{"formula": "SnC", "sg": "P63mc", "xc": "DFT (PBE)", "atomic volume [Å3/atom]": 16.3}
{"formula": "tetragonal HfSnTe4", "sg": "P-4m2", "xc": "MACE-MPA-0 (machine-learned potential)", "remark": "doubtful", "atomic volume [Å3/atom]": 31.2}
{"formula": "ZnSnSbBi", "sg": "R3m", "xc": "DFT (PBE)", "atomic volume [Å3/atom]": 28.3}
{"formula": "L10 CuNi", "xc": "PW91", "atomic volume [Å3/atom]": 11.3}
{"formula": "orthorhombic Ca3O9SnTi2", "sg": "Cmmm", "xc": "DFT (PBEsol)", "atomic volume [Å3/atom]": 11.9}
{"formula": "YFe2C2", "sg": "Fddd", "xc": "DFT (PBE)", "atomic volume [Å3/atom]": 11.2}
{"formula": "tetragonal HfO4V", "sg": "P-42_1m", "case": "+1% (001) biaxial strain", "xc": "DFT (PBEsol)", "atomic volume [Å3/atom]": 11.3}
{"formula": "TeZn", "xc": "rSCAN", "atomic volume [Å3/atom]": 28.4, "measured": "volume 28.22 Å³/atom (diffraction)"}